Simulation summary

Formula, Space group, Functional, Result, experimental value
CaLaPd5P2, "P4/mmm, no. 123", r²SCAN, "electrons per atom (filled shells, P 3p) 3.6; band centre from the Fermi level (filled shells, P 3p) -4.62 eV", -
Gd2B5, P21/c, r²SCAN, volume 12.8 Å³/atom, volume 12.79 Å³/atom (diffraction)
HfMn2Si2, "I4/mmm, no. 139", r²SCAN, energy of formation -0.56 eV/atom, -
FeGeOSe, "Pca2_1, no. 29", r²SCAN, hole mass (along c) 3.0 m_e; hole mass (along a) 12 m_e, -
TaCoRu, "P6_3/mmc, no. 194", r²SCAN, colour CIELAB (L*) 81; colour CIELAB (a*) -2; colour CIELAB (b*) 3; colour CIELAB (C*) 4, -
KLiFe2I8, "C2/m, no. 12", r²SCAN+U+rVV10, energy above hull 81 meV/atom; density 4.05 g/cm³; formation energy with spin-orbit coupling -0.640 eV/atom, -
KCaCeBr6, "P-31c, no. 163", r²SCAN+U, mean Bader basin volume (K) 23.4 Å³; mean Bader basin volume (Ca) 13.9 Å³; mean Bader basin volume (Ce) 21.1 Å³; mean Bader basin volume (Br) 45.5 Å³, -
Hf2TaSi2, "P4/mbm, no. 127", r²SCAN, absorption of a small sphere in water (400 to 700 nm) 14 μm²/μm³; absorption of a small sphere in water (700 to 1350 nm) 5.2 μm²/μm³, -